Calculated properties

H9ThY2 [Immm]; r2SCAN meta-GGA; density: 6.29 g/cm³; energy above competing phases: 86 meV/atom; cohesive energy: 3.52 eV/atom; states at Fermi level: 0.19 per eV per atom
CsHg2 [Imma]; r2SCAN+rVV10; width of the hyperbolic range of photon energy: 0.00 eV; chroma C*: 14; lightness L*: 59; redness a*: -5; yellowness b*: -13; least plasma energy over polarisations: 2.50 eV
Cl4K2Mg [I4/mmm]; r2SCAN+rVV10; energy of formation: -2.28 eV per atom
brannerite-type ZnV2O6 [C2/m]; GGA-PBEsol; energy of formation: -2.17 eV per atom
BaH6IrLi [F-43m]; r2SCAN meta-GGA; volume: 12.6 Å³ per atom
CrP2 [Cmc21]; r2SCAN meta-GGA; volume: 12.8 Å³ per atom
BiBr2F [Cmc21]; optB86b-vdW; energy of formation: -1.27 eV per atom
SrCaGe [Pnma]; r2SCAN+rVV10; hole mass in the heaviest direction: 4.57 mₑ; holes' distance to the next band at their edge: 0.16 eV; electrons' least distance to the next band, among the states near their edge: 0.67 eV; holes' least distance to the next band, among the states near their edge: 0.00 eV; mean mass of the heavier carrier: 0.70 mₑ; contrast between the electrons' and the holes' directions: 13.9
Cs2AgAuCl6 [I4/mmm]; HSE06 hybrid DFT; volume: 31.8 Å³ per atom [experiment: volume 29.98 Å³/atom (diffraction)]
FPSrZn [P4/nmm]; r2SCAN+rVV10; energy of formation: -2.14 eV per atom
C4CaLu [I41/amd]; r2SCAN, for the best-conducting or the mean polarisation; photon energy at which transitions between bands give an ε2 of 1 for the best-conducting or the mean polarisation: 0.54 eV; energy of the lowest plasmon for the best-conducting or the mean polarisation: 2.24 eV
GaMo2Nb [P42/mmc]; r2SCAN meta-GGA; mean absorption of a small sphere in water from 700 to 1350 nm: 3.5 μm² per μm³; mean absorption of a small sphere in water from 400 to 700 nm: 8.9 μm² per μm³